First-principles data

formula; space group; system; theory; result; observed
Cd5Hg2Au3Pd3; C2/m, monoclinic; -; r²SCAN; magnetization M 0.00 μB per atom; -
(10-14) MgCu2I4 surface; P-3m1, trigonal; -; r2SCAN+rVV10; surface energy σ 0.22 J/m²; -
(0 0 1) Sr2BaCsGe4 surface; Pmmn, orthorhombic; -; r²SCAN; vacuum work function 1.08 eV; -
(0 0 1) Ni3Ge2 surface; Pnma, orthorhombic; -; RPBE; "energy of hydrogen adsorption with the revised Perdew–Burke–Ernzerhof (RPBE) functional -0.53 eV; energy of sulfur adsorption with the revised Perdew–Burke–Ernzerhof (RPBE) functional -1.05 eV; DFT-RPBE ΔΔE_ads(H − S) 0.52 eV"; -
(01-12) Ti2HfBa3O9 surface; P-3m1, trigonal; slab: large; the study of adsorption in HSE06 (starting from r2SCAN's structures); energy of adsorption of CO from the Heyd–Scuseria–Ernzerhof (HSE06) functional -0.31 eV; -
Rh2CaP; Cmcm, orthorhombic; -; r²SCAN; mean atomic volume 17.1 Å3/atom; -
Al4Ca7Ge6; Cmmm, orthorhombic; -; GGA-PBEsol; bulk modulus B_0 52 GPa; -
LiCu2P; P-3m1; -; LDA; E_form -0.32 eV per atom; -
Sn3Ni20B6; Fm-3m, cubic; compare: mixture; BEEF-vdW; "DFT formation energy E_form (BEEF-vdW) -0.240 eV per atom; BEEF-vdW ensemble spread in E_form 0.079 eV per atom; ensemble uncertainty of the reaction energy for formation from the competing phases 5 meV/atom; ensemble fraction with E < E(competing-phase mixture) 6 %"; -
ScCo15Zn8S32; R-3m, rhombohedral; -; r²SCAN; mean atomic volume 16.0 Å3/atom; -
AgLiF6; P-31c, trigonal; -; r2SCAN+rVV10; magnetization M 0.00 μB per atom; -
Ga7Zn3Co4; P6_3/mmc, hexagonal; -; r2SCAN+rVV10; "crystal density 8.15 g/cc; energy relative to the most stable decomposition products 74 meV/atom; E_coh 3.41 eV per atom; electronic density of states at the Fermi level N(E_F) 0.52 per eV per atom"; -
BiGaTeO6; P-31c; -; HSE; computed band gap E_g 3.62 eV; BiGaTeO6 (P312): band gap 3.49 eV (298 K, UV-vis diffuse reflectance)
VHgAgO4; Pnma, orthorhombic; -; r²SCAN; E_form -1.43 eV per atom; -
Ga5As3S3; Pmm2; -; G0W0@r2SCAN (with r2SCAN's spin-orbit coupling added); "computed spin-orbit-corrected G0W0 minimum direct gap 1.94 eV; computed difference between the direct and fundamental band gaps (G0W0+SOC) 0.00 eV"; -
Zr2ScCN2; P-3m1, trigonal; -; r²SCAN; "crystal density 6.08 g/cc; energy relative to the most stable decomposition products 3 meV/atom; E_coh 7.19 eV per atom; electronic density of states at the Fermi level N(E_F) 0.15 per eV per atom"; -
Ba3Ge4Te; R3c; -; HSE; computed band gap E_g 1.68 eV; -
Th2Ir2In; Cmmm; -; r²SCAN; bulk modulus B_0 113 GPa; -
ordered Ga0.5Al1.5O3; Pna2_1, orthorhombic; -; HSE; magnetization M 0.00 μB per atom; -
monoclinic sodium cobalt orthosilicate; -; -; r2SCAN+U; computed band gap E_g 3.21 eV; -
AgFeSe2; Ibam; -; r²SCAN; "largest local moment 3.34 μ_B; saturation magnetic polarisation J_s 0.00 T; min(E_non-FM) − E_FM -462 meV per magnetic atom"; -
In14CrGe6S28; P-1; -; r2SCANh; mean atomic volume 22.5 Å3/atom; -
(0001) Pd2Mg3Te7 surface; P-3m1, trigonal; -; r2SCAN+rVV10; vacuum work function 6.35 eV; -
Sn2MgO3; Pnma, orthorhombic; -; r²SCAN; "crystal density 5.47 g/cc; energy relative to the most stable decomposition products 98 meV/atom; E_coh 4.60 eV per atom"; -
ScLi2SiN3; C2/m, monoclinic; spin polarization neglected; r²SCAN; computed E_g (direct) 2.68 eV; -
Cu4BaKS4; Cmmm, orthorhombic; -; r²SCAN; mean atomic volume 19.0 Å3/atom; -
Mn3Bi; Cmcm; -; r²SCAN; magnetization M 0.00 μB per atom; -
Li3Ni3TaO7; R3; -; r2SCAN+U+rVV10; bulk modulus B_0 150 GPa; -
AgCo2Se4; C2/m; -; r2SCAN+rVV10; "mean surface energy of the equilibrium morphology 0.78 J/m²; surface area fraction of the dominant form on the equilibrium crystal shape 24 %; flatness of the equilibrium crystal shape 1.11; equilibrium crystal shape (ECS) elongation 1.08; Wulff shape sphericity Ψ 0.92; ΔE_f (5 nm particle) -0.160 eV per atom"; -
V4Ta4CuSr7O24; P1, triclinic; -; r2SCAN+U; mean atomic volume 12.4 Å3/atom; -
Y2SeS2; Immm, orthorhombic; -; r2SCAN+rVV10; "crystal density 3.91 g/cc; energy relative to the most stable decomposition products 14 meV/atom; E_coh 5.85 eV per atom"; -
Pt3AgSn4; P-3m1; (0001) surface; r²SCAN; vacuum work function 3.67 eV; -